Calculated properties

monoclinic RuO4 (space group No. 15), 4 GPa by PET-OMat-S+D3(BJ) (machine-learned potential) -> volume 13.2 Å³/atom
hexagonal TiC (space group No. 194), (10-10) biaxial strain, ε = -2% by GFN1-xTB (tight binding) -> volume 11.5 Å³/atom [measured: unstrained TiC (Fm-3m): volume 10.13 Å³/atom (diffraction)]
tetragonal TiNbC2 (space group No. 123) by SevenNet-0 (machine-learned potential) -> volume 10.9 Å³/atom
orthorhombic ordered Nb0.5Ta0.5Si2 (space group No. 22) by DFT (PBEsol) -> volume 14.4 Å³/atom
tetragonal CdZnC4N4S4 (space group No. 82) by DFT (PBEsol) -> volume 20.3 Å³/atom
hexagonal La2O3, 6 GPa by DFT (PBE) -> volume 15.9 Å³/atom [measured: La2O3 (Ia-3) at ambient pressure: volume 18.62 Å³/atom (diffraction)]
tetragonal Co3Pt2Ni3 (space group No. 115), (001) biaxial strain, ε = +2% by EAM (force field) -> volume 11.8 Å³/atom
TiN by DFT-LDA -> volume 9.1 Å³/atom [measured: volume 9.49 Å³/atom (diffraction)]